- NbLi3O4 (P2/c, No. 13): r2SCAN total magnetic moment per atom 0.0 μ_B/atom
- Zr3MgI6 (R-3, No. 148): r2SCAN+D3 enthalpy of formation -0.8 eV/atom
- TiBe2La2O7 (C2/c, No. 15): r2SCAN cell volume per atom 11 A^3/atom
- IrTeI (F-43m, No. 216): HSE06 calculated band gap 1.7 eV
- UO2(SeO3) (P21/m): r2SCAN+rVV10 crystal density 6.36 g cm⁻³, energy relative to the most stable decomposition products -28 meV atom⁻¹, crystal binding energy relative to isolated atoms 5.51 eV/atom
- Rh2K3Rb6O9 (P1, No. 1): r2SCAN (remark: the magnetic order is undecided) largest local moment 1.30 Bohr magnetons, saturation magnetization 0.00 T, magnitude of the spin polarization at the Fermi level 0.0 %, energy advantage of parallel spin alignment over the best alternative arrangement -2 meV per magnetic atom
- BeFeK2H6 (P-3m1, No. 164), without spin polarization: r2SCAN enthalpy of formation -0.3 eV/atom
- CoThB4 (I4/mmm, No. 139): r2SCAN crystal density 8.57 g cm⁻³, energy relative to the most stable decomposition products 178 meV atom⁻¹, crystal binding energy relative to isolated atoms 6.35 eV/atom, D(E_F) 0.28 per eV per atom
- MoCl3 (P63/mcm, No. 193), transition: Néel: r2SCAN+U+rVV10 fit to orders Curie-Weiss temperature from energy mapping -763 K, magnon band width W_mag (fit to spin configurations) 117 meV, magnon velocity v_m by energy-mapping analysis 54.7 km s⁻¹
- LiGaS2 (Pna21), gap: G0W0, wavelength: 589, thickness: 500: r2SCAN+rVV10 with independent particles and G0W0's gap, where absorption reaches 1 per μm optical absorption edge taken at α = 1 μm⁻¹ 5.00 eV
- Al3AgTh2 (P6/mmm, No. 191): r2SCAN G-modulus 43 GPa, Young modulus 110 GPa
- ScYSi2 (Amm2, No. 38): derived from the RPA on formation and cohesion (on PBEsol's orbitals) gravimetric heat of formation (RPA, exothermic positive) 1.668 kJ/g
- TcMnBr6 (R-3, No. 148): r2SCAN+U+rVV10 largest local moment 4.51 Bohr magnetons, saturation magnetization 0.11 T, energy advantage of parallel spin alignment over the best alternative arrangement -52 meV per magnetic atom
- Ni2YSi2 (I4/mmm, No. 139): r2SCAN total magnetic moment per atom 0.0 μ_B/atom
- Mn2Fr9O2F9 (Cmcm, No. 63): r2SCAN+U crystal density 6.84 g cm⁻³, energy relative to the most stable decomposition products 30 meV atom⁻¹
- RbSb (P212121): HSEsol total magnetic moment per atom 0.0 μ_B/atom
- Al2MgO4 (Cmcm, No. 63): r2SCAN cell volume per atom 9 A^3/atom [observed: Al2MgO4 (Fd-3m): volume = 9.42 Å³/atom (diffraction)]
- Ca4Mn2RuO9 (P1): HSE06 Heyd–Scuseria–Ernzerhof (HSE06) energy gap E_g 1.60 eV
- Ti3Hf2S2 (C2/m, No. 12), double counting: fixed, kelvin: 600: PBEsol+DMFT at 600 K with a fixed double counting, paramagnetic DMFT-calculated electronic gap of the paramagnet 0.0 eV, DFT+DMFT mass enhancement factor 1.2, DMFT electronic specific heat coefficient per formula unit 20.4 mJ/(mol K²), largest long-time local moment (z component, paramagnetic DMFT) 0.2 Bohr magnetons, maximum instantaneous local moment along a single axis (DMFT) 1.64 Bohr magnetons
- SrSiF6 (I4/m, No. 87): an optimally tuned hybrid (PBE-based, with a spin-orbit correction) calculated difference between the minimum direct gap and the fundamental gap with the optimally tuned hybrid functional 0.00 eV
- half-Heusler SnPtTi (F-43m, No. 216): r2SCAN bulk elastic modulus 151 GPa
- GaCoY (P-62m, No. 189): r2SCAN crystal density 6.76 g cm⁻³, energy relative to the most stable decomposition products 152 meV atom⁻¹, crystal binding energy relative to isolated atoms 4.25 eV/atom, D(E_F) 0.64 per eV per atom
- Pd3Cs2Se5 (P-6m2, No. 187): HSEsol enthalpy of formation -0.8 eV/atom
- CuPtTi2 (I4/mmm, No. 139): r2SCAN total magnetic moment per atom 0.0 μ_B/atom
- SnInCo2Fe2Ti2 (R-3m, No. 166): r2SCAN total magnetic moment per atom 0.0 μ_B/atom
- NbNaO3 (R3c, No. 161): r2SCAN crystal density 4.55 g cm⁻³, energy relative to the most stable decomposition products -51 meV atom⁻¹, crystal binding energy relative to isolated atoms 5.95 eV/atom [observed: NbNaO3 (orthorhombic, Pbcm): density = 4.55 g/cm³]
- FeRbSi2O6 (Fdd2, No. 43): PBE cell volume per atom 17 A^3/atom
- NbYO4 (I41/amd, No. 141): r2SCAN crystal density 4.67 g cm⁻³, energy relative to the most stable decomposition products 121 meV atom⁻¹, crystal binding energy relative to isolated atoms 6.99 eV/atom [observed: NbYO4 (β-fergusonite, C2/c): density = 5.57 g/cm³ (calculated from cell)]
- Pb2ZnF6 (P31c): PBEsol crystal density 7.75 g cm⁻³
- TaCsN2Br6 (R3m, No. 160): r2SCAN+rVV10 total magnetic moment per atom 0.0 μ_B/atom
- FeMn3Lu2 (Ama2, No. 40): r2SCAN total magnetic moment per atom 0.0 μ_B/atom
- ScNi5 (F-43m): r2SCAN total magnetic moment per atom 0.4 μ_B/atom